DFT results

1. ScTlGeCl6 [P312], (11-20) surface, 10.0 Å film: HSEsol calculated minimum direct band gap 4.352 eV
2. sillimanite (Al2SiO5) [Pnma], Mn dopant on an Al site (Mn_Al) (6-fold site), 1 in 8: hybrid DFT (HSE06) cell length a 7.802 Å, unit-cell parameter b 5.777 Å, cell parameter along the c axis 7.537 Å, mean distance between the dopant and its 6 nearest neighbours 2.000 Å, relative change in volume per atom 2.193 %
3. Sr2GeTe4 [Ama2], Sb dopant on a Te site (Sb_Te) (site 3 of 3), 1 in 16: hybrid DFT (HSE06) substitution energy E_sub 1.95 eV
4. L21 AlRu2Nb, Sb dopant on a Ru site (Sb_Ru), 25% Sb: SCAN average DOS within approximately ±0.4 eV of the Fermi level 0.421 states/eV per atom
5. Cu2AgSbSe4 [I-42m]: DFT (r2SCAN) cell length a 5.846 Å, cell parameter along the c axis 11.30 Å
6. KNaNb2O6 [Pm], Li substituting for K, 1 in 4: optB88-vdW (remark: doubtful: it includes the strain energy of another functional's geometry) substitution energy E_sub 0.56 eV
7. V2HfBaO8 [P-3m1], W dopant on a vanadium site (W_V), 1 in 6: DFT (r2SCAN) total magnetic moment per cell 1 μ_B, maximum spin magnetic moment on a single atom 0.167 μ_B
8. ordered Ga0.6Al0.4As0.4Sb0.6 [I-4m2], (100) facet, 6.3 Å film: MACE-MPA-0 (machine-learned potential) (remark: doubtful: the cells may differ in a second way, such as a distortion that only some of them made, so their differences needn't come from the stated change) surface energy γ 0.48 J/m2
9. Rh2WO6 [P42/mnm], (001) surface, 9.0 Å film: DFT-PBEsol work function φ 4.45 eV
10. Na3Ba2CaSb2Bi [Amm2]: PET-OMAD-S+D3(BJ) (machine-learned potential) incompressibility 32 GPa
11. AlRu3Sc2 [Cmmm], (100) facet, 10.8 Å film: DFT (r2SCAN) nearest-neighbor distance averaged over all atoms 2.654 Å, slab thickness between the outermost nuclei 8.804 Å, min. internuclear distance 2.616 Å
12. Au2NiMo [P4mm], Cu dopant on an Au site (Cu_Au) (next to 8 Au and 4 Mo), 1 in 16: DFT (r2SCAN) (remark: doubtful: the cells may differ in a second way, such as a distortion that only some of them made, so their differences needn't come from the stated change) average DOS within approximately ±0.4 eV of the Fermi level 0.612 states/eV per atom
13. NbRh [P4/mmm], Na substituting for Rh, 1 in 16: r²SCAN+SOC (remark: doubtful: it includes the strain energy of another functional's geometry) substitution energy E_sub 3.35 eV
14. PdTa [P4/mmm], (101) facet, 11.5 Å film: r²SCAN+SOC work function φ 4.74 eV
15. W2NiB2 [Immm]: DFT-PBEsol average DOS within approximately ±0.4 eV of the Fermi level 0.317 states/eV per atom
16. WRb2ClBr5 [I4mm]: r²SCAN-L average DOS within approximately ±0.4 eV of the Fermi level 0.835 states/eV per atom
17. Ir5V [Cmmm], (100) facet, 7.6 Å film: HISS calculated bandgap energy 0.00 eV
18. AgPdO2 [C2/m], (100) facet, 11.5 Å film: DFT (r2SCAN) ionization potential 4.29 eV
19. Ni4Co [I4/m]: DFT (LDA) average DOS within approximately ±0.2 eV of the Fermi level 1.367 states/eV per atom, spin polarization around the Fermi energy -73.88 %, maximum spin magnetic moment on a single atom 1.647 μ_B
20. rhombohedral tungsten disulphide: MACE-MPA-0+D3(BJ) (machine-learned potential) average volume per atom 17.7 Å³/atom; vs experiment: volume = 17.74 Å³/atom (diffraction)
21. Cu5Pd4 [Immm]: PET-MAD-S 1.6 (machine-learned potential) lowest zone-center optical phonon frequency (negative if imaginary) 43.34 1/cm
22. ordered Fr2PdSb0.5As0.5 [Amm2]: r²SCAN-L average DOS within approximately ±0.4 eV of the Fermi level 0.607 states/eV per atom
23. Ni2Pt2Fe3Mn3 [P4mm], Al dopant on a Fe site (Al_Fe) (next to 8 Fe and 4 Mn), 16.7% Al: DFT (r2SCAN) average DOS within approximately ±0.4 eV of the Fermi level 0.534 states/eV per atom, spin polarization around the Fermi energy -31.18 %, total magnetic moment per cell 39.85 μ_B, maximum spin magnetic moment on a single atom 3.802 μ_B
24. ordered Hf0.5Zr0.5SnS4 [I-4m2], neutral vacancy on the Sn sublattice (V_Sn) (site 1 of 2), 24-atom cell, from the pure elements: DFT (r2SCAN) E_f 3.82 eV
25. MoNb11 [Cmmm], (010) facet, 13.8 Å film: r²SCAN+D3(BJ)-ATM average DOS within approximately ±0.2 eV of the Fermi level 1.272 states/eV per atom
26. Ba3Ti2MnO9 [P-3m1]: DFT (r2SCAN) maximum spin magnetic moment on a single atom 2.628 μ_B
27. rubidium triiodide [Pnma], (010) facet, 13.1 Å film: DFT (r2SCAN) calculated bandgap energy 2.08 eV
28. Si7C3Ge4 [Cm], neutral Si vacancy (site 7 of 7), 42-atom cell, from the pure elements: hybrid DFT (HSE06) (remark: doubtful: it includes the strain energy of another functional's geometry) E_f 1.97 eV
29. AlGa5N5P [Cm], neutral P on the N site (P_N) (site 5 of 5), 36-atom cell: r²SCANh calculated maximum gap around the Fermi energy 0.911 eV, calculated ε(lowest unoccupied) − ε(highest occupied) 0.911 eV
30. IrGe4 [P3121], Bi dopant on a Ge site (Bi_Ge) (site 2 of 3), 1 in 24: hybrid DFT (HSE06) substitution energy E_sub 0.69 eV
31. rubidium tetracyanoborate [I41/a], In dopant on a B site (In_B), 1 in 4: PET-OMat-S (machine-learned potential) substitution energy E_sub 2.08 eV
32. CsCl-type CoSi [Pm-3m], Cu substituting for Si, 1 in 16: DFT (LDA) average DOS within approximately ±0.4 eV of the Fermi level 0.769 states/eV per atom, spin polarization around the Fermi energy -10.66 %, total magnetic moment per cell 4.769 μ_B, maximum spin magnetic moment on a single atom 0.342 μ_B